In3AsSb2 (space group Imm2) was studied in PET-OMAD-S (machine-learned potential) (remark: without LO-TO splitting), where its highest zone-center phonon frequency equals 208 cm-1.
Within DFT-PBE, fluorite CdF2 (space group Fm-3m) (+2% biaxial strain in the (111) plane) (remark: without LO-TO splitting) is found to have a highest zone-center phonon frequency of 284 cm-1. In the lab, unstrained CdF2 (Fm-3m) shows a highest zone-centre phonon of 315 cm⁻¹ (300 K, Raman scattering).
Within r2SCAN+rVV10, Bi2S3 (space group R-3m) (remark: without LO-TO splitting) is found to have a highest zone-center phonon frequency of 269 cm-1.
Within DFT-PBE, HfSiSe (space group P4/nmm) (+2% biaxial strain in the (001) plane) (remark: without LO-TO splitting) is found to have a highest zone-center phonon frequency of 328 cm-1.
the magnesium zinc oxide MgZnO2 (space group P-4m2) (+3.6% shear strain between [110] and [001]) was studied in DFT-PBEsol (remark: without LO-TO splitting), where its highest zone-center phonon frequency equals 603 cm-1.
Within PET-OMat-S (machine-learned potential), CsCl-type AuCs (remark: without LO-TO splitting) is found to have a highest zone-center phonon frequency of 48 cm-1.
Within PET-OMat-S (machine-learned potential), Al7P2As5 (space group R3m) (remark: without LO-TO splitting) is found to have a highest zone-center phonon frequency of 439 cm-1.
Within SevenNet-l3i5 (machine-learned potential), AlGaNP (space group P3m1) (-0.8% biaxial strain in the (0001) plane) (remark: without LO-TO splitting) is found to have a highest zone-center phonon frequency of 624 cm-1.
intermetallic AlAg (space group Pm-3m) was studied in EAM (force field) (remark: without LO-TO splitting), where its highest zone-center phonon frequency equals 200 cm-1.
Within DFT-PBE, intermetallic HfLu (space group P-6m2) (on the lattice of HfZr) (remark: without LO-TO splitting) is found to have a highest zone-center phonon frequency of 127 cm-1.
Within MACE-MPA-0 (machine-learned potential), Cu5S3Se2 (space group R3m) (remark: without LO-TO splitting) is found to have a highest zone-center phonon frequency of 296 cm-1.
Within SevenNet-l3i5 (machine-learned potential), the indium copper oxide InCu7O4 (space group C2/m) (remark: doubtful: it relaxed to a cell whose proportions differ from the given one's by over 8%; without LO-TO splitting) is found to have a highest zone-center phonon frequency of 620 cm-1.